Calculations on orthorhombic Cu3FeF7 in No. 65 with PET-OMat-S (machine-learned potential) (remark: without LO-TO splitting) yield a top optical phonon of 519 cm-1.
With r²SCAN+rVV10, we obtain for hexagonal Al3Ru in No. 194 ((11-20)-plane biaxial strain: +1%) a density of states within about 0.2 eV of the Fermi level of 0.241 states/eV per atom.
With PBEsol, we obtain for orthorhombic ordered CsRbTe0.5Se0.5 in No. 39 (remark: doubtful: it relaxed to a cell whose proportions differ from the given one's by over 8%) a mean electron mass of 0.31 m_e.
Calculations on orthorhombic Pt10TiTa in No. 47 with SevenNet-0 (machine-learned potential) (remark: without LO-TO splitting) yield a top optical phonon of 167 cm-1.
With LDA, we obtain for tetragonal W8V3Ti in No. 115 a net moment of 0.06 μB/atom.
Calculations on tetragonal Rb2I3BrF2 in No. 107 with r²SCAN+D3(BJ) (remark: doubtful: it includes the strain energy of another functional's geometry) yield an energy of formation of -1.63 eV/atom.
With rev-vdW-DF2, we obtain for tetragonal ordered LaSbO2I1.5Br0.5 in No. 107 a hole mass (harmonic mean over directions) of 1.218 m_e.
With HSE06, we obtain for triclinic Sn2Te3 in No. 1 (+1% (001) biaxial strain, out-of-plane dimension fixed) a calculated band gap of 0.68 eV.
Calculations on orthorhombic GaAlHgNi3 in No. 47 ((001)-plane biaxial strain: -1%) with PBEsol yield a density of states within about 0.4 eV of the Fermi level of 0.471 states/eV per atom, an energy relative to the unstrained cell of 1.514 meV/atom and a mean in-plane stress, positive in tension of -1.906 GPa.
Calculations on Sn2C in Fm-3m with PBEsol yield a volume of 20.4 Å³/atom.
In the lab, GaAs (F-43m) shows a volume of 22.59 Å³/atom (diffraction). Calculations on rock-salt GaAs in Fm-3m with r²SCAN yield a volume of 18.9 Å³/atom.
With PET-OMat-S+D3(BJ) (machine-learned potential), we obtain for α-TeVO4 ((100)-plane biaxial strain: +1%) an energy relative to the unstrained cell of 1.359 meV/atom and a mean in-plane stress, positive in tension of 1.707 GPa.
Calculations on monoclinic BiRuCa2O6 in No. 12 with r²SCAN yield a volume of 13.5 Å³/atom.
Measurements on Li2PtH6 (Fm-3m) find a = 6.768 Å (295 K, powder X-ray diffraction). With HSE06, we obtain for cubic Li2PtH6 (lithium hexahydridoplatinate(IV)) in No. 225 a lattice constant a of 6.662 Å, a density of 4.830 g/cm³, a mean distance to the nearest neighbour of 1.791 Å, a shortest distance from H to its first shell of neighbours of 1.629 Å and a longest distance from H to its first shell of neighbours of 1.629 Å.
With HSE06, we obtain for tetragonal CS2 (carbon disulphide) in No. 136 (at p = 2 GPa) (remark: doubtful) a hole mass (harmonic mean over directions) of 0.723 m_e.
With rev-vdW-DF2, we obtain for rhombohedral AuRuF6 in No. 166 a largest spin moment on one atom of 1.995 μB.
Calculations on Sc5Ag4Si in P4/mmm with PET-OMat-S (machine-learned potential) yield a lowest optical phonon at the zone centre (negative if imaginary) of 38.76 cm⁻¹.
Measurements on unstrained CdCr2Se4 (spinel, Fd-3m) find an optical gap of 1.32 eV (absorption edge). With PBEsol, we obtain for cubic CdCr2Se4 (cadmium chromium selenide) in No. 227 (using the CdCr2S4 cell parameters) a calculated band gap of 0.00 eV.
Calculations on tetragonal CO2 (carbon dioxide) in No. 136 (at p = 1 GPa) with LDA yield a lowest optical phonon at the zone centre (negative if imaginary) of 136.9 cm⁻¹.
Calculations on MgTiO3 in P4mm (on the lattice of MgHfO3) with r²SCAN (remark: doubtful) yield a mean electron mass of 1.03 m_e.
Measurements on CaO (Fm-3m) at ambient pressure find a band gap of 6.9 eV (direct, optical). Calculations on CaO in Pm-3m (at 6 GPa) with r²SCAN yield a calculated band gap of 3.26 eV.
With SCAN+rVV10, we obtain for trigonal W2NbS3Se3 in No. 156 (remark: doubtful: it includes the strain energy of another functional's geometry) an energy of formation of -0.81 eV/atom.
With MACE-MPA-0 (machine-learned potential), we obtain for rhombohedral SrHfS3 (strontium hafnium sulfide) in No. 148 an elastic constant C44 of 18.35 GPa, a Poisson's ratio (Hill average) of 0.343, a longitudinal speed of sound in a polycrystal of 4.160 km/s, a transverse speed of sound in a polycrystal of 2.035 km/s and an elastic Debye temperature of 230.6 K.
With optB86b-vdW, we obtain for trigonal IrGe4 in No. 152 a calculated band gap of 0.00 eV.